First-principles data

With PET-OMat-S (machine-learned potential), we obtain for the (100) face of AuPtW (space group P4/nmm) (5.5 Å thick film) a surface energy of 1.65 J/m2.
Calculations on Ga2MnO8W (space group Cmmm) with PBEsol yield a net moment of 0.25 μB/atom.
Calculations on the (100) face of Co3Ni (space group Pmmn) (4.0 Å thick film) with PBEsol yield a work function of 5.15 eV.
Calculations on substitutional Zr on the Pd site (Zr_Pd) in delafossite CoO2Pd (substituted fraction x = 1/7) with r2SCAN+SOC yield a density of states within about 0.4 eV of the Fermi level of 0.212 states/eV per atom.
Calculations on the (010) surface of CdZn3Te4 (space group Cm) (8.7 Å film) with HSE06 yield an electron affinity of 3.23 eV.
With r2SCAN+rVV10, we obtain for V substituting for Cr in Cr (space group Im-3m) (1 in 32) a substitution energy of -0.36 eV.
With PBEsol, we obtain for Cl substituting for Br in Fr2ScTlBr6 (space group Fm-3m) (1 in 24) a substitution energy of -0.33 eV.
With r2SCAN, we obtain for Y6Ga6Se2S (space group C2/m) a density of states within about 0.4 eV of the Fermi level of 0.218 states/eV per atom and an energy of mixing from Y2Ga2Se and Y2Ga2S in the R-3m structure of 3.177 meV/atom.
Calculations on the (110) face of LaO6OsRa2 (space group Fm-3m) (12.2 Å thick film) with HSEsol (remark: not the ground state) yield a calculated band gap of 0.97 eV.
Calculations on substitutional Fe on the Ca site (Fe_Ca) in CaO4Ti2 (space group Cmcm) (substituted fraction x = 1/6) with PBEsol yield a density of states within about 0.4 eV of the Fermi level of 0.467 states/eV per atom, a spin polarisation near the Fermi level of -15.15 %, a net spin moment of the cell of 3.121 μB and a largest spin moment on one atom of 3.123 μB.
Calculations on substitutional Ru on the Bi site (Ru_Bi) in skippenite (Bi2Se2Te) (space group R-3m) (substituted fraction x = 1/14) with HSE06 (remark: doubtful) yield a calculated widest gap near the Fermi level of 0.895 eV, a calculated gap between filled and empty levels of 0.895 eV and a largest spin moment on one atom of 0.687 μB. Measurements on undoped Bi2Se2Te (alloy, R-3m) find a band gap of 0.25 eV (ARPES at 10-80 K).
Calculations on the (10-10) face of Ni3Zn2Zr (space group P-3m1) (10.8 Å thick film) with r2SCAN yield a mean distance to the nearest neighbour of 2.454 Å, a distance between the film's outermost nuclei of 9.992 Å and a shortest distance between two atoms of 2.390 Å.
Calculations on a neutral vacant P site (Va_P) (next to 3 Al and 1 In) in Al5InP2Sb4 (space group P1) (36-atom supercell, referenced to the pure elements) with MACE-MPA-0 (machine-learned potential) yield a defect formation energy of 2.22 eV.
Calculations on substitutional P on the N site (P_N) (6-fold site) in BaHfN2 (space group P4/nmm) (substituted fraction x = 1/16) with HSE06 yield a calculated widest gap near the Fermi level of 2.022 eV and a calculated gap between filled and empty levels of 2.022 eV. Measurements on undoped BaHfN2 (P4/nmm) find a band gap of 2.17 eV (polycrystal, optical absorption edge).
Calculations on substitutional Al on the B site (Al_B) in BCo2 (space group I4/mcm) (substituted fraction x = 1/8) with PET-OMat-S (machine-learned potential) yield a substitution energy of 1.56 eV.
With HSE06, we obtain for substitutional Ru on the Si site (Ru_Si) in chalcopyrite P2SiZn (space group I-42d) (25% Ru substitution) a lattice constant a of 5.397 Å, a lattice constant c of 10.52 Å, a mean distance from the doped site to its 4 nearest neighbours of 2.249 Å and a change in volume per atom of 0.244 %.
Calculations on PtRh2V (space group Ama2) with PET-OMat-S (machine-learned potential) yield a lowest optical phonon at the zone centre (negative if imaginary) of 59.45 cm⁻¹.
Calculations on substitutional C on the N site (C_N) (site 6 of 6) in BaN3W (space group P1) (8.33% C substitution) with optB86b-vdW (remark: doubtful: the moment doesn't fit the electron count, so bands are partly filled on this k-mesh) yield a net spin moment of the cell of 0.774 μB and a largest spin moment on one atom of 0.117 μB.
With r2SCAN-L, we obtain for Hg2MgSSeTe (space group Cm) an energy of formation of -0.53 eV/atom.
With HSE03, we obtain for the (11-20) face of MgS3Te2Zn4 (space group R3m) (4.0 Å thick film) an ionization energy of 6.45 eV.
With LDA, we obtain for the (001) surface of rock-salt KBr (space group Fm-3m) (9.8 Å film) (remark: doubtful: it includes the strain energy of another functional's geometry) a surface energy of 0.17 J/m2.
With MACE-MPA-0 (machine-learned potential), we obtain for the (100) face of AuPSr (space group I4_1md) (8.5 Å thick film) a surface energy of 0.82 J/m2.
Calculations on AlHfInTi (space group I4/mmm) with PET-OMAD-S (machine-learned potential) yield a shear modulus (Hill average) of 53.15 GPa, a Young's modulus (Hill average) of 136.3 GPa, a highest zone-centre vibration of the computed cell of 325.0 cm⁻¹, an energy of mixing from Ti2InAl and Hf2InAl in the P4/mmm structure of 7.656 meV/atom, a Poisson's ratio (Hill average) of 0.282 and a longitudinal speed of sound in a polycrystal of 4.591 km/s.
Calculations on MgPb2S2Se (space group P-3m1) with LDA (remark: doubtful: the gap is so narrow that the bands may be inverted) yield a hole mass (harmonic mean over directions) of 0.220 m_e.